- In5P2As3 (space group I-4m2), (100) surface, 4.2 Å film: HSE06 hybrid DFT computed band gap 2.24 eV; vs expt.: In5P2As3 (alloy, F-43m): band gap = 0.79 eV (film, 77 K, photoluminescence)
- Ta2AuAl (space group P4/mmm, tetragonal): BEEF-vdW computed band gap 0.00 eV
- CaLaPd4Ge2(11-20) surface (space group P-6m2, hexagonal), slab thickness = 6.5 Å: HSE06 hybrid DFT computed band gap 0.00 eV
- TiTaMoAl(110) surface (space group P4mm, tetragonal), slab thickness = 9.2 Å: GAM computed band gap 0.00 eV
- TiCrC(11-20) surface (space group R3m, rhombohedral), slab thickness = 10.3 Å: HSE06 hybrid DFT computed band gap 0.00 eV
- BaCuSn(100) surface (space group P4/nmm, tetragonal), slab thickness = 11.7 Å: DFT (PBEsol) computed band gap 0.00 eV
- Sr2Sb2O7 (space group Cmcm, orthorhombic): AM05 computed band gap 0.00 eV; vs expt.: Sr2Sb2O7 (weberite, Imma): band gap = 4.0 eV
- Ca4Pd2N(100) surface (space group I4/mmm, tetragonal), slab thickness = 7.0 Å: HSE06 hybrid DFT computed band gap 0.00 eV
- Nb2PdSi2 (space group P4/mbm, tetragonal): vdW-DF2 computed band gap 0.00 eV
- Cs2NaTiCl6, thin film exposing the (110) face, ≈11-Å-thick layer: HSE06 hybrid DFT (remark: doubtful) computed band gap 1.99 eV
- GeB2O3F2 (space group Cm, monoclinic): rev-vdW-DF2 computed band gap 5.17 eV
- Sr2Au2Ge3 (space group Cmcm, orthorhombic): DFT (PBEsol) computed band gap 0.00 eV